Computed values

A sheet of FeBr2 was studied in LDA, where its density of states within about 0.2 eV of the Fermi energy equals 0.840 states/eV per atom, its near-E_F spin polarization equals -99.98 % and its highest spin moment of any atom equals 3.412 μ_B. CaCd2As2 (space group P-3m1) was studied in PET-OMat-S (machine-learned potential), where its cell volume per atom equals 24.8 Å3/atom. When CaCd2As2 (P-3m1) is measured, the volume is 23.99 Å³/atom (diffraction). CsN6W2 (space group Fd-3m, no. 227) (at 10 GPa) was studied in optB88-vdW, where its density of states within about 0.4 eV of the Fermi energy equals 0.933 states/eV per atom. Within SevenNet-l3i5 (machine-learned potential), Al2LaO6Y (space group Fm-3m, no. 225) (remark: without LO-TO splitting) is found to have a maximum zone-center phonon frequency (no LO-TO splitting) of 770 cm-1. HfO6RuSr2 (space group C2/m, no. 12) (+1.5% biaxial strain in the (001) plane) was studied in MS2, where its magnetic moment per atom equals 0.20 μB/atom. HfS8Ti2Zr (space group P3m1, no. 156) (+1.5% biaxial strain in the (0001) plane) was studied in HSEsol (remark: doubtful: the step to a band edge, which was taken from another method's bands, may not hold here), where its calculated band gap E_g equals 0.76 eV. Within HSE06, a sheet of ScInSe3 is found to have an IP of 6.66 eV. Within LDA, Pt (space group Fm-3m, no. 225) is found to have a K_0 of 311 GPa. Experiment gives it a bulk modulus of 278.3 GPa (fcc). Within PBEsol, MoO12W3 (space group P4/mmm, no. 123) (+1% biaxial strain in the (001) plane) is found to have a cell volume per atom of 14.0 Å3/atom. TaW (space group Cmmm) (-2.25% uniaxial strain along [001]) was studied in SCAN, where its density of states within about 0.2 eV of the Fermi energy equals 0.699 states/eV per atom and its mean Fermi speed equals 6.754 10⁵ m/s. AgIn2N (space group P4/mmm) was studied in PBE+D3(BJ), where its cell volume per atom equals 24.8 Å3/atom. Within LDA, MnNbAs2 (space group P-3m1) (+2% biaxial strain in the (0001) plane, other dimensions held) is found to have a density of states within about 0.2 eV of the Fermi energy of 0.715 states/eV per atom, a mean Fermi speed of 2.899 10⁵ m/s, a near-E_F spin polarization of -24.65 % and a highest spin moment of any atom of 2.276 μ_B. Within PBEsol, AlGa3O6 (space group R3, no. 146) (+1.6% biaxial strain in the (10-10) plane) is found to have a reciprocal of the direction-averaged inverse hole effective mass of 1.349 m0, an energy difference ΔE with respect to the unstrained lattice of 5.494 meV atom⁻¹ and an average in-plane normal stress (+ tensile, − compressive) of 6.040 GPa. KLaO6Zr2 (space group Pmm2, no. 25) was studied in SevenNet-0 (machine-learned potential) (remark: without LO-TO splitting), where its maximum zone-center phonon frequency (no LO-TO splitting) equals 728 cm-1. Within PBE, Co3Fe3Ni4 (space group P4mm, no. 99) (+2% uniaxial strain along [001]) is found to have a ⟨ε_⊥⟩ of -0.641 %. Within r²SCAN, Ge3SiO8 (space group Immm) is found to have a length of lattice vector a of 5.657 Å, a b-axis lattice constant of 6.152 Å, a lattice parameter c of 6.170 Å, a theoretical density of 5.785 g/cm^3 and an average nearest-neighbor distance ⟨d_NN⟩ of 1.827 Å. Al3Cu (space group R-3m, no. 166) was studied in AM05, where its density of states within about 0.2 eV of the Fermi energy equals 0.413 states/eV per atom and its mean Fermi speed equals 9.208 10⁵ m/s. Within MACE-MPA-0 (machine-learned potential), Li4PCl (space group R-3m) (+1% biaxial strain in the (0001) plane) is found to have an energy difference ΔE with respect to the unstrained lattice of 1.049 meV atom⁻¹ and an average in-plane normal stress (+ tensile, − compressive) of 0.858 GPa. Within WC, Ba2O5Sb2 (space group P21/c, no. 14) is found to have a calculated minimum direct energy gap of 1.736 eV. Within PBE, Cs2AuTlI6 (space group P4/mmm) (at 8 GPa) (remark: doubtful) is found to have a density of states within about 0.2 eV of the Fermi energy of 0.170 states/eV per atom. Au3Pd3Sn2 (space group Amm2, no. 38) was studied in PBEsol, where its cell volume per atom equals 17.0 Å3/atom. BaO9Sn3Sr2 (space group P4/mmm, no. 123) (on the lattice of BaSr2Ti3O9) was studied in r2SCAN+rVV10, where its effective mass of electrons equals 0.28 m0. As3Ga2In (space group P63mc, no. 186) was studied in PET-OMat-S (machine-learned potential), where its K_0 equals 54 GPa. Within PBEsol, C2SiTi (space group R3m, no. 160) is found to have a reciprocal of the direction-averaged inverse hole effective mass of 1.355 m0.